Computed values

PET-MAD-S 1.6 (machine-learned potential) run on Ca4AsSeSCl in I-4m2 finished: average volume per atom = 25.3 Å^3/atom
PET-OMAD-S+D3(BJ) (machine-learned potential) run on ZrTiSnS6 in P3m1, +1% uniaxial strain along [11-20] finished: average volume per atom = 19.6 Å^3/atom
rev-vdW-DF2 run on GaNH2 in P3m1 finished: average volume per atom = 10.4 Å^3/atom
DFT (r2SCAN) run on tetragonal Ba₂ZrGeO₆ in P4/mmm finished: average volume per atom = 13.5 Å^3/atom
hybrid DFT (HSE06) run on monoclinic CdPbC₄N₄S₄ in C2 finished: average volume per atom = 22.2 Å^3/atom
TM run on hexagonal barium bromide in P-62m, under uniaxial strain of -3% in the [1-100] direction finished: average volume per atom = 32.9 Å^3/atom; vs observed: unstrained BaBr2 (Pnma): volume = 33.90 Å³/atom (diffraction)
rSCAN run on cubic NaMgBi in F-43m finished: average volume per atom = 29.9 Å^3/atom
DFT (LDA) run on rhombohedral ordered GeS₀.₅Te₀.₅ in R3m finished: average volume per atom = 21.9 Å^3/atom
PET-OMat-S (machine-learned potential) run on Mg2BeCdS4 in R3m finished: average volume per atom = 21.6 Å^3/atom
DFT-PBEsol run on rhombohedral PdAuCu₂ in R3m finished: average volume per atom = 13.8 Å^3/atom
hybrid DFT (HSE06) run on monoclinic AuGeSiP₃ in Cm finished: average volume per atom = 19.8 Å^3/atom
PBEsol+D3 run on tetragonal ordered K₀.₅Na₀.₅MgAs in P4mm finished: average volume per atom = 24.3 Å^3/atom
GAM run on BaSr5SO3Te2 in Cm finished: average volume per atom = 27.7 Å^3/atom
DFT-PBEsol run on delafossite copper aluminum oxide in R-3m finished: average volume per atom = 9.9 Å^3/atom; vs observed: volume = 10.04 Å³/atom (diffraction)
PET-OMat-S (machine-learned potential) run on cubic MgRuPtAl in F-43m finished: average volume per atom = 14.5 Å^3/atom
DFT-PBEsol run on tetragonal magnesium telluride in P4₂/mnm, at a pressure of 4 GPa finished: average volume per atom = 24.1 Å^3/atom; vs observed: MgTe (P63mc) at ambient pressure: volume = 33.00 Å³/atom (diffraction)
HSE06+D3(BJ) run on triclinic Nb₂TiSnS₈ in P-1, under uniaxial strain of -1.5% in the [001] direction finished: average volume per atom = 19.1 Å^3/atom
vdW-DF-cx run on triclinic C₂ClNO in P-1, at a pressure of 6 GPa finished: average volume per atom = 12.6 Å^3/atom
rVV10 run on monoclinic BiSbSSe₂ in C2/m finished: average volume per atom = 28.1 Å^3/atom
optB88-vdW run on δ-Pd₂Al₃, at a pressure of 1.5 GPa finished: average volume per atom = 16.1 Å^3/atom
DFT-PBEsol run on tetragonal MgCu₄P₂ in P4₂/mnm finished: average volume per atom = 13.3 Å^3/atom
PET-OMat-S (machine-learned potential) run on tetragonal CuNi₂Sn in P4/mmm finished: average volume per atom = 13.3 Å^3/atom; vs observed: CuNi2Sn (Fm-3m): volume = 13.05 Å³/atom (diffraction)
vdW-DF-cx run on trigonal Na₂ThAs₂ in P-3m1 finished: average volume per atom = 26.2 Å^3/atom
SOGGA run on tetragonal LaPdGa₃ in I4mm finished: average volume per atom = 19.3 Å^3/atom